First-principles data

We ran bond-order (force field) on ZnCdTe$_2$ (No. 122) and found that its volume is 30.5 Å³ per atom. When NbAs (No. 109) is calculated with DFT (PBEsol), the volume is 17.2 Å³ per atom. In the lab, NbAs (I41md) shows a volume of 17.39 Å³/atom (diffraction). When rhombohedral BaTiO$_3$ (No. 160) (-3% uniaxial strain along [0001]) is calculated with PET-OMat-S (machine-learned potential), the volume is 13.2 Å³ per atom. As measured, unstrained BaTiO3 (R3m) has a volume of 12.83 Å³/atom (diffraction). When CuW$_3$ (No. 225) is calculated with RPBE, the volume is 15.4 Å³ per atom. We ran DFT (PBEsol) on Chevrel-phase Mo$_6$SnS$_8$ (-0.8% biaxial strain in the (10-10) plane) and found that its volume is 17.8 Å³ per atom. When unstrained Mo6SnS8 (R-3) is measured, the volume is 18.39 Å³/atom (diffraction). We ran DFT (PBEsol) on NaLi$_2$H$_3$ (No. 164) (-2% uniaxial strain along [11-20]) and found that its volume is 9.7 Å³ per atom. When Al$_2$TaNbO$_8$ (No. 8) (+2% biaxial strain in the (010) plane) is calculated with MACE-MPA-0 (machine-learned potential), the volume is 12.6 Å³ per atom. When CdSnSb$_2$ (No. 160) (-1.5% biaxial strain in the (0001) plane) is calculated with DFT (PBE), the volume is 36.3 Å³ per atom. When GeSiO$_4$ (No. 65) (+2% biaxial strain in the (001) plane) is calculated with PET-OMat-S+D3(BJ) (machine-learned potential), the volume is 9.0 Å³ per atom. When Sc$_7$InN$_8$ (No. 10) (+3% biaxial strain in the (001) plane) is calculated with PET-OMat-S+D3(BJ) (machine-learned potential), the volume is 11.9 Å³ per atom. We ran SevenNet-0 (machine-learned potential) on MoB$_2$ (No. 194) and found that its volume is 9.2 Å³ per atom. Experiment gives MoB2 (P6/mmm) a volume of 8.36 Å³/atom (diffraction). When B33 ZrNi (Cmcm) (at 15 GPa) is calculated with PW91, the volume is 15.4 Å³ per atom. When ZrNi (Cmcm) at ambient pressure is measured, the volume is 16.65 Å³/atom (diffraction). We ran DFT-LDA on SrGa4 (I4/mmm) and found that its volume is 19.7 Å³ per atom. As measured, it has a volume of 21.22 Å³/atom (120 K, diffraction). When Ir2O3 (Pnma) is calculated with DFT (PBE), the volume is 14.8 Å³ per atom. When Sn$_2$Mo$_2$S$_7$Se (No. 156) is calculated with PBE+D3(BJ), the volume is 19.8 Å³ per atom. We ran AM05 on ZnGeN2 (P3m1) and found that its volume is 11.6 Å³ per atom. Measurements on ZnGeN2 (Pna21) find a volume of 11.40 Å³/atom (diffraction). We ran DFT (PBEsol) on Na4Ag4SeSTe2 (I4mm) (+3.6% isotropic strain within the (001) plane) and found that its volume is 23.4 Å³ per atom. We ran DFT (PBEsol) on Ti$_4$W$_3$IrSi$_8$ (No. 6) (+1% uniaxial strain along [010]) and found that its volume is 14.2 Å³ per atom. When GeSiN$_2$O (No. 1) (P1 order with 64% unlike pairs) is calculated with DFT (PBEsol), the volume is 12.9 Å³ per atom. When cubic SrSi$_2$ is calculated with PET-OMAD-S (machine-learned potential), the volume is 22.8 Å³ per atom. In experiments on SrSi2 (P4132), the volume is 23.26 Å³/atom (diffraction). When In$_2$O$_3$ (No. 43) is calculated with PET-MAD-S 1.6+D3(BJ) (machine-learned potential), the volume is 12.1 Å³ per atom. In the lab, In2O3 (R-3c) shows a volume of 12.61 Å³/atom (diffraction). We ran PBE+D3(BJ) on 1T-TiSe2 (P-3m1) and found that its volume is 20.5 Å³ per atom. Experimentally, it has a volume of 21.60 Å³/atom (diffraction). We ran optB88-vdW on TaSSe (P63mc) and found that its volume is 21.3 Å³ per atom. We ran PET-MAD-S 1.6+D3(BJ) (machine-learned potential) on GeO2 (C2221) and found that its volume is 15.7 Å³ per atom. When GeO2 (P42/mnm) is measured, the volume is 9.21 Å³/atom (diffraction). We ran DFT-LDA on cinnabar-type HgO and found that its volume is 14.3 Å³ per atom. Experiment gives HgO (Imm2) a volume of 16.13 Å³/atom (diffraction). When KBiO$_2$ (No. 166) is calculated with PBE+D3, the volume is 17.9 Å³ per atom. Experimentally, KBiO2 (C2/c) has a volume of 18.92 Å³/atom (diffraction). When InP (No. 187) is calculated with DFT (PBEsol), the volume is 20.9 Å³ per atom. In experiments on InP (F-43m), the volume is 25.03 Å³/atom (diffraction). We ran PET-OMat-S (machine-learned potential) on NaZnHCl2 (Pmmm) (pressurized to 20 GPa) and found that its volume is 13.4 Å³ per atom. When hcp Pd (No. 194) is calculated with DFT (PBEsol), the volume is 14.7 Å³ per atom. Experiment gives Pd (Fm-3m) a volume of 14.75 Å³/atom (diffraction). When HfTiS$_4$ (No. 10) is calculated with SevenNet-0+D3(BJ) (machine-learned potential), the volume is 19.7 Å³ per atom. We ran PBE+U on double perovskite Sm$_2$CoMnO$_6$ and found that its volume is 11.7 Å³ per atom. We ran PBE+D3(BJ) on InGa$_3$Se$_2$S$_2$ (No. 156) and found that its volume is 24.2 Å³ per atom.